{"compound": "Pd3P2S8", "space_group": "P-3m1", "method": "HSE06+D3", "formation energy [eV atom⁻¹]": -0.4}
{"compound": "KB3O5 (potassium triborate)", "space_group": "P21/c", "method": "LAK", "formation energy [eV atom⁻¹]": -2.6, "expt.": "K2B6O10 (phase not stated): formation enthalpy -1107.4 kcal/mol, or -2.6679 eV/atom (polycrystal, 298 K, solution calorimetry)"}
{"compound": "AgCd2GaS4", "space_group": "Pmn21", "method": "hybrid DFT (HSE06)", "formation energy [eV atom⁻¹]": -0.7}
{"compound": "CeSi", "space_group": "Pnma", "method": "PET-OMATPES (a learned potential that was trained on r2SCAN), at its own relaxed structure and not DFT's", "formation energy [eV atom⁻¹]": -0.8}
{"compound": "inverse spinel NFO", "space_group": "Imma", "method": "DFT (PBE)", "formation energy [eV atom⁻¹]": -1.1, "expt.": "NiFe2O4 (Fd-3m): formation enthalpy -1.6057 eV/atom (298 K)"}
{"compound": "lithium tungsten oxide-I", "method": "DFT (r2SCAN)", "formation energy [eV atom⁻¹]": -2.4, "expt.": "formation enthalpy -1603 kJ/mol"}
{"compound": "rhombohedral B4C", "space_group": "R-3m", "method": "DFT (PBE)", "formation energy [eV atom⁻¹]": 0.0, "expt.": "formation enthalpy -17.1 kcal/mol (298 K)"}
{"compound": "monoclinic chromium trichloride", "method": "optB86b-vdW", "formation energy [eV atom⁻¹]": -1.3, "expt.": "formation enthalpy -560 kJ/mol (monoclinic)"}
{"compound": "Mo5Ge3", "space_group": "P63/mcm", "method": "DFT (LDA)", "formation energy [eV atom⁻¹]": -0.1}
{"compound": "Nb5Ga3", "space_group": "I4/mcm", "method": "revTPSS", "formation energy [eV atom⁻¹]": -0.4, "expt.": "formation enthalpy -212 kJ/mol (give or take 0.018, by direct synthesis calorimetry)"}
{"compound": "Mn3Ta2O8", "space_group": "I41/a", "method": "DFT (r2SCAN)", "formation energy [eV atom⁻¹]": -2.6}
{"compound": "LaIn3", "space_group": "Pm-3m", "method": "BEEF-vdW", "formation energy [eV atom⁻¹]": -0.5, "expt.": "formation enthalpy -49.94 kcal/mol (AuCu3 type, 298 K, DTA)"}
{"compound": "defect chalcopyrite HgIn2Te4", "space_group": "I-4", "method": "SCAN", "formation energy [eV atom⁻¹]": -0.3}
{"compound": "rutile-type manganese difluoride", "method": "r2SCANh", "formation energy [eV atom⁻¹]": -3.0, "expt.": "formation enthalpy -795 kJ/mol (single crystal, 298 K)"}
{"compound": "Ca4PrO(BO3)3 (praseodymium calcium oxyborate)", "space_group": "Cm", "method": "HSEsol", "formation energy [eV atom⁻¹]": -3.1}
{"compound": "D023 zirconium trialuminide", "method": "BEEF-vdW", "formation energy [eV atom⁻¹]": -0.5, "expt.": "formation enthalpy -196 kJ/mol (Knudsen effusion)"}
{"compound": "CaZn2", "space_group": "Imma", "method": "MS2", "formation energy [eV atom⁻¹]": -0.3, "expt.": "formation enthalpy -22.5 kcal/mol (298 K)"}
{"compound": "inverse Heusler Fe2CoGa", "method": "rVV10", "formation energy [eV atom⁻¹]": -0.1}
{"compound": "hexagonal palladium silicide", "method": "PBE+D3", "formation energy [eV atom⁻¹]": -0.8, "expt.": "formation enthalpy -240 kJ/mol, or -0.828 eV/atom (298 K)"}
{"compound": "epsilon-Cu3Sn", "space_group": "Cmcm", "method": "B3LYP", "formation energy [eV atom⁻¹]": 0.1, "expt.": "Cu3Sn (ε): formation enthalpy -31 kJ/mol (298 K)"}
{"compound": "calcite-type manganese(II) carbonate", "method": "r2SCAN0", "formation energy [eV atom⁻¹]": -1.9, "expt.": "formation enthalpy -894.1 kJ/mol (hexagonal)"}
{"compound": "Cr2GaC (chromium gallium carbide)", "space_group": "P63/mmc", "method": "PBE+D3", "formation energy [eV atom⁻¹]": -0.2}
{"compound": "goslarite (ZnSO4·7H2O)", "method": "BEEF-vdW", "formation energy [eV atom⁻¹]": -1.1, "expt.": "formation enthalpy -735.6 kcal/mol for ZnSO4(H2O)7 (goslarite, 298 K)"}
{"compound": "Ti3GeC2", "space_group": "P63/mmc", "method": "vdW-DF3-opt2", "formation energy [eV atom⁻¹]": -0.9}